DFT results

A slab model of the (001) surface of Au1 Ba1 Mg2 (about 13 Å thick (on the ordered crystal's own axes), with Li for the outermost Mg) was studied in HSEsol, where its density of states within about 0.2 eV of the Fermi level equals 0.552 states/eV per atom.
A nanosheet of orthorhombic I1 S1 Y1 (Pmmn) (2 layers) was studied in mTASK, where its ionization potential equals 7.24 eV.
Within r²SCAN+rVV10, a substitutional S impurity at the Se site in monoclinic F1 O3 Se1 Y1 (P21/c) (1 in 4) is found to have a substitution energy of -1.09 eV.
Within GGA-PBEsol, orthorhombic Br3 I1 Pd1 Rb2 (Amm2) is found to have an elastic Debye temperature of 122.4 K.
The (100) surface of Cu5GaAl2 (I4/mmm) (10.5 Å film) was studied in HSE, where its work function equals 4.73 eV.
Within r²SCAN, a (11-20)-oriented surface of rhombohedral Al2 N1 P1 (R3m) (8.7 Å film) is found to have a surface energy of 0.52 J/m².
Within SOGGA, Si substituting for Cu in 2H-YCuO2 (P63/mmc) (1 in 8) is found to have a calculated gap between filled and empty levels of 0.031 eV.
Within GGA-PBEsol, a (10-10)-oriented surface of trigonal Fe3 La2 (P-3m1) (10.5 Å film) is found to have a density of states within about 0.2 eV of the Fermi level of 0.987 states/eV per atom, a spin polarisation near the Fermi level of 13.91 % and a largest spin moment on one atom of 1.911 μB.
Within OFR2, NbMo2Pt2Si6 (Cm) (remark: doubtful: it includes the strain energy of another functional's geometry) is found to have an energy of formation of -0.32 eV per atom.
Within GGA-PBEsol, the neutral Ge vacancy in hexagonal Ge1 Hf2 Sb1 (P63/mmc) (32-atom cell, from the pure elements) is found to have a defect formation energy of 3.38 eV.
Within HISS, a neutral P-on-As antisite (site 2 of 2) in Ga4PAs3 (P-4m2) (32-atom cell) is found to have a calculated widest gap near the Fermi level of 2.095 eV and a calculated gap between filled and empty levels of 2.095 eV. When Ga4PAs3 (alloy, F-43m) is measured, the band gap is 1.72 eV (film, photoluminescence).
tetragonal Ni1 Pt1 Si2 Ta2 (P-4m2) was studied in PET-OMat-S (machine-learned potential), where its volume equals 16.5 Å³ per atom.
Within GGA-PBEsol, monoclinic Ca1 Cd1 Nb4 O12 (C2/m) is found to have a volume of 12.8 Å³ per atom.
Within r²SCAN, tetragonal Ag1 In2 P1 Se2 (I-4m2) is found to have a mean electron mass of 0.05 electron masses.
Within HISS, a sheet of Li2ReBr6 (P-31m) (1 layer) (remark: not the ground state) is found to have an ionization potential of 8.08 eV.
Within rVV10, a substitutional La impurity at the Ta site (site 1 of 2) in 6R-tantalum(IV) selenide (1 in 8) (remark: doubtful: the cells may differ in a second way, such as a distortion that only some of them made, so their differences needn't come from the stated change) is found to have a density of states within about 0.4 eV of the Fermi level of 0.513 states/eV per atom.
A neutral Nb-on-Ti antisite in TiNbMo2 (F-43m) (32-atom cell) was studied in r²SCAN+SOC, where its density of states within about 0.4 eV of the Fermi level equals 1.016 states/eV per atom.
Within optB86b-vdW, a neutral Al-on-Sn antisite defect in rhombohedral Al1 S2 Sn1 (R-3m) (28-atom cell, from the pure elements) (remark: doubtful: it includes the strain energy of another functional's geometry) is found to have a defect formation energy of 0.33 eV.
Within GGA-PBEsol, hexagonal Mg3 Pd2 Rh1 Y3 (P-62m) (remark: without LO-TO splitting) is found to have a top optical phonon of 294 cm⁻¹.
tetragonal Ca1 Sc4 Zn5 (P4/mmm) was studied in GGA-PBEsol (remark: without LO-TO splitting), where its top optical phonon equals 222 cm⁻¹.
TaCoCuAl (P4mm) was studied in r²SCAN, where its volume equals 13.1 Å³ per atom.
Within r²SCAN+rVV10, a (100)-oriented surface of monoclinic F5 Ni1 Y1 (C2/c) (8.1 Å film) (remark: not the ground state) is found to have a largest spin moment on one atom of 1.738 μB.
A substitutional Fe impurity at the Cu site in 2H-ScCuO2 (P63/mmc) (1 in 8) was studied in r²SCAN, where its lattice constant a equals 3.217 Å, its lattice constant c equals 11.37 Å, its mean distance from the doped site to its 2 nearest neighbours equals 1.826 Å and its change in volume per atom equals 0.195 %.
A substitutional Li impurity at the Cu site in cubic Co4 Cu1 Ta1 (F-43m) (1 in 4) was studied in r²SCAN, where its lattice constant a equals 6.627 Å, its mean distance from the doped site to its 16 nearest neighbours equals 2.798 Å and its change in volume per atom equals 0.504 %.
Within r²SCAN+SOC, a substitutional W impurity at the Pd site in A15 V3Pd (Pm-3n) (1 in 8) is found to have a density of states within about 0.4 eV of the Fermi level of 1.137 states/eV per atom.
Within r²SCAN, the neutral Mn vacancy in cubic Cr1 Ga1 Mn2 (Fm-3m) (32-atom cell) is found to have a density of states within about 0.4 eV of the Fermi level of 0.778 states/eV per atom, a spin polarisation near the Fermi level of -14.70 %, a net spin moment of the cell of 86.87 μB and a largest spin moment on one atom of 3.965 μB.
A substitutional Pb impurity at the Si site in tetragonal Pd5 Sc1 Si1 (P4/mmm) (1 in 4) was studied in SevenNet-l3i5 (machine-learned potential), where its substitution energy equals 2.84 eV.
orthorhombic N3 Sr3 V1 (Cmcm) was studied in HISS, where its calculated widest gap near the Fermi level equals 2.360 eV and its calculated gap between filled and empty levels equals 2.360 eV.
Within r²SCAN+rVV10, Zr substituting for Y (next to 6 N and 2 O) in YTaN2O (Pmc21) (1 in 8) is found to have a calculated widest gap near the Fermi level of 1.859 eV and a calculated gap between filled and empty levels of 0.000 eV. Measurements on undoped YTaN2O (alloy, Pnma) find a band gap of 2.1 eV (diffuse reflectance).
cubic Ir1 Mn3 (Pm-3m) was studied in GGA-PBEsol, where its volume equals 11.4 Å³ per atom.
Within GGA-PBEsol, a neutral Te-on-Ti antisite defect in a sheet of Ge1 Te4 Ti1 (36-atom cell, from the pure elements) is found to have a defect formation energy of 3.33 eV.
Within HSE, a substitutional Hf impurity at the Sc site in tetragonal Au2 Ir1 Sc1 (P4/mmm) (1 in 8) is found to have a density of states within about 0.4 eV of the Fermi level of 0.148 states/eV per atom.